Calculations on a CuPt-ordered In2AsSb(11-20) slab (t_film = 9.1 Å) with HSE06 yield a calculated band gap of 1.2 eV. Measurements on InAs0.50Sb0.50 (alloy, zinc blende, F-43m) find a band gap of 0.11 eV (film, 5 K, magneto-infrared transmission).
Calculations on the (010) surface of tantalum oxide Ta2O5 (Cmmm) (t_film = 19.5 Å) with vdW-DF yield a calculated band gap of 1.0 eV. As measured, bulk Ta2O5 (Amm2) has a band gap of 4.0 eV (powder, diffuse reflectance).
With PBE+D3(BJ), we obtain for an ultrathin sheet of Janus SnSSe (P3m1) (thickness 1 layer) a calculated band gap of 0.9 eV. When SnSSe (alloy, P-3m1) is measured, the band gap is 1.59 eV (nanostructure, diffuse reflectance).
Calculations on a SnGe2SeTe2(11-20) slab (P3m1) (t_film = 4.2 Å) with r²SCAN yield a calculated band gap of 1.1 eV.